Experimentally, Mn (I-43m) has a volume of 12.21 Å³/atom (298 K, diffraction). MEAM (force field) predicts that Mn (space group Fm-3m) has an average volume per atom of 13 Å3/atom.
PBEsol predicts that PtNiCu2 (space group Pmm2) has an average volume per atom of 12 Å3/atom.
PBE gives monoclinic Ge2Si (space group C2/m, no. 12) an average volume per atom of 23 Å3/atom.
Stillinger-Weber (force field) predicts that rhombohedral ordered Cd0.2Zn0.8S0.8Te0.2 (space group R3m, no. 160) has an average volume per atom of 23 Å3/atom.
When RuSc (Pm-3m) is measured, the volume is 16.43 Å³/atom (diffraction). PBEsol predicts that B2 RuSc has an average volume per atom of 16 Å3/atom.
PBEsol gives hexagonal ordered Hg0.5Cd0.5S (space group P6_3mc, no. 186) an average volume per atom of 25 Å3/atom.
PET-MAD-S 1.6+D3(BJ) (machine-learned potential) predicts that AlBN2 (space group Pmn21) has an average volume per atom of 8 Å3/atom.
PBEsol predicts that Sn2SiGe3 (space group P3m1) has an average volume per atom of 26 Å3/atom.
r2SCAN gives orthorhombic WSn3O8 (space group Immm, no. 71) an average volume per atom of 12 Å3/atom.
Measurements on Be2CaGe2 (P4/nmm) find a volume of 16.03 Å³/atom (diffraction). PBEsol gives tetragonal Be2CaGe2 (space group P4/nmm, no. 129) an average volume per atom of 16 Å3/atom.
MACE-MPA-0 (machine-learned potential) gives monoclinic ordered Ga0.5Al0.5Sb (space group Cm, no. 8) an average volume per atom of 24 Å3/atom.
CHGNet 0.3.0 (machine-learned potential) predicts that monoclinic ordered In0.5Al0.25Ga0.25N (space group Pm, no. 6) has an average volume per atom of 13 Å3/atom.
Experiment gives Hg (P21/c) a volume of 45.13 Å³/atom (diffraction). LDA gives beta-Hg (space group I4/mmm) (remark: doubtful: it relaxed to a cell whose proportions differ from the given one's by over 8%) an average volume per atom of 20 Å3/atom.
PET-OMAD-S (machine-learned potential) predicts that monoclinic Al2CuAg (space group Cm, no. 8) has an average volume per atom of 15 Å3/atom.
Measurements on GaP (F-43m) find a volume of 20.24 Å³/atom (diffraction). PET-OMat-S (machine-learned potential) predicts that zinc-blende GaP (space group F-43m) has an average volume per atom of 21 Å3/atom.
When Na2Se (Fm-3m) is measured, the volume is 26.31 Å³/atom (diffraction). PBEsol gives antifluorite disodium selenide an average volume per atom of 26 Å3/atom.
PBE+D3(BJ) gives rhombohedral ordered CdI1.5Cl0.5 (space group R-3m, no. 166) an average volume per atom of 33 Å3/atom.
PET-MAD-S 1.6 (machine-learned potential) predicts that orthorhombic AgLiCl2 (space group Pmmn, no. 59) has an average volume per atom of 19 Å3/atom.
PBEsol predicts that monoclinic ordered In0.625Ga0.375P0.5Sb0.5 (space group Pm, no. 6) has an average volume per atom of 28 Å3/atom.
PBEsol predicts that rhombohedral ordered Ca0.5Sr0.5F2 (space group R-3m, no. 166) has an average volume per atom of 15 Å3/atom.
PET-OMat-S (machine-learned potential) predicts that orthorhombic Al3As2Sb (space group Imm2, no. 44) has an average volume per atom of 26 Å3/atom.
In the lab, NaNbO3 (R3c) shows a volume of 11.93 Å³/atom (84 K, diffraction). PBEsol gives NaNbO3 (space group R3c) an average volume per atom of 12 Å3/atom.
SCAN predicts that ScAl3O6 (space group Cm) has an average volume per atom of 10 Å3/atom.
As measured, ZrAl3 (I4/mmm) has a volume of 17.34 Å³/atom (diffraction). SevenNet-0 (machine-learned potential) gives D023 zirconium trialuminide an average volume per atom of 17 Å3/atom.
GFN1-xTB (tight binding) gives Cu3AgBr4 (space group P-43m) an average volume per atom of 26 Å3/atom.
MACE-MPA-0+D3(BJ) (machine-learned potential) predicts that monoclinic ordered Sb2S1.5Te1.5 (space group Cm, no. 8) has an average volume per atom of 27 Å3/atom.
PET-OMAD-S (machine-learned potential) gives monoclinic ordered In0.2Ga0.6Al0.2P0.4As0.6 (space group Cm, no. 8) an average volume per atom of 23 Å3/atom.
PET-OMAD-S (machine-learned potential) gives orthorhombic ordered Cs1.5K0.5PdCl4 (space group Fmmm, no. 69) an average volume per atom of 34 Å3/atom.
r2SCAN gives monoclinic AlInYN3 (space group Cm, no. 8) an average volume per atom of 14 Å3/atom.
PET-OMAD-S (machine-learned potential) gives CuPt-ordered InSb0.5As0.5 (space group R3m, no. 160) an average volume per atom of 31 Å3/atom.
MACE-MPA-0 (machine-learned potential) gives GaBAsN (space group Cm) an average volume per atom of 13 Å3/atom.
PBE gives Tl2SnF6 (space group P-3m1) an average volume per atom of 18 Å3/atom.